{"formula": "FePtCu2", "sg": "I-4m2", "xc": "PBEsol", "remark": "without LO-TO splitting", "highest optical phonon frequency at Γ [cm-1]": 247}
{"formula": "Ca₂USb₂O₁₀", "sg": "C2/m", "xc": "PBEsol", "remark": "without LO-TO splitting", "highest optical phonon frequency at Γ [cm-1]": 857}
{"formula": "AlB₂ (aluminum boride)", "sg": "P6/mmm", "case": "lattice fixed to that of MgB₂", "xc": "LDA", "remark": "without LO-TO splitting", "highest optical phonon frequency at Γ [cm-1]": 943, "measured": "unstrained AlB2 (hexagonal AlB2-type, P6/mmm): highest zone-centre phonon = 980 cm⁻¹ (Raman scattering)"}
{"formula": "IrCr₂AsO₈", "sg": "Cmmm", "xc": "MACE-MPA-0 (machine-learned potential)", "remark": "without LO-TO splitting", "highest optical phonon frequency at Γ [cm-1]": 763}